formula  system  functional  calculated smallest direct gap [eV]  experiment
(11-20)-oriented high-pressure rhombohedral KO3Cl surface  film 11.4 angstroms in thickness  HSE06@PBE  7.016  bulk KO3Cl (P21/m): band gap = 8.0 eV (reflection and photoemission yield spectra)